| crystal | symmetry | case | functional | remark | computed band gap [eV] | lab value |
|---|---|---|---|---|---|---|
| FeCo4Ni8 | C2/m | at 2 GPa | DFT (r2SCAN) | - | 0.00 | - |
| double perovskite Ba2CdWO6 | - | at 12 GPa | HSE06@PBE | - | 4.69 | - |
| C10H6Br6N2O2 | P-1, No. 2 | - | GW (G0W0 from r2SCAN) | - | 3.98 | - |
| BaYSe2Cl | P4/mmm, No. 123 | - | DFT (LDA) | - | 1.11 | - |
| beta-indium(II) selenide | - | - | GLLB-SC | - | 1.16 | band gap = 1.34 eV (as the energy of the lowest free exciton, at 17 K, by optical absorption, on a single crystal) |
| Mg4SnSe5 | R-3m, No. 166 | +2.25% shear strain between [0001] and [11-20] | hybrid DFT (HSE06) | - | 1.36 | - |
| calcium pyrotantalate | Fd-3m, No. 227 | +1.6% uniaxial strain along [111] | HSEsol | - | 3.69 | - |
| L12 Pd3Sn | Pm-3m | +3% biaxial strain in the (111) plane, other dimensions held | DFT (LDA) | - | 0.00 | - |
| ordered PtGeTe0.5Se0.5 | P2_1, No. 4 | +2% uniaxial strain along [010], other dimensions held | hybrid DFT (HSE06) | - | 0.46 | - |
| NbMo2S3Se3 | P3m1, No. 156 | - | GFN1-xTB (tight binding) | doubtful: it relaxed to a cell whose proportions differ from the given one's by over 8% | 0.00 | - |
| W2SSe2Te | P3m1 | -0.8% biaxial strain in the (0001) plane | GW (G0W0 from r2SCAN) | - | 1.30 | - |
| Cs2CaSnO4 | P1, No. 1 | - | vdW-DF | - | 2.26 | - |
| RTP (RbTiPO5) | - | - | hybrid DFT (HSE06) | - | 4.82 | optical gap = 3.22 eV (along c, polarized transmission) |
| NaHgPbSb | F-43m | - | DFT (r2SCAN) | doubtful: the gap is so narrow that the bands may be crossed or inverted | 0.14 | - |
| CaNbS3 | Pm-3m, No. 221 | on the lattice of SrNbS3 | HISS | - | 0.00 | - |
| MgAl2Se4 | I-42m, No. 121 | - | r2SCAN0 | - | 4.13 | - |
| MgGa2SSe3 | P1 | +2% uniaxial strain along [001], other dimensions held | PBEsol+D3 | - | 1.99 | - |
| In4Al2NP5 | Pm, No. 6 | - | hybrid DFT (HSE06) | - | 0.49 | - |
| ordered Mg0.5Zn0.5S0.5Se0.5 | Pm, No. 6 | -1.6% biaxial strain in the (001) plane | hybrid DFT (HSE06) | - | 3.11 | - |
| Cu2PtNiAl4 | Imma, No. 74 | - | hybrid DFT (HSE06) | - | 0.00 | - |
| TaV3Cu2 | Pm | - | DFT (r2SCAN) | - | 0.00 | - |
| Cr4MgGa | P4/nmm, No. 129 | - | DFT (r2SCAN) | not the ground state; doubtful | 0.00 | - |
| B2 IrAl | - | +1.5% biaxial strain in the (111) plane | DFT (PBEsol) | - | 0.00 | - |
| InScBrI3 | P1, No. 1 | - | hybrid DFT (HSE06) | - | 2.55 | - |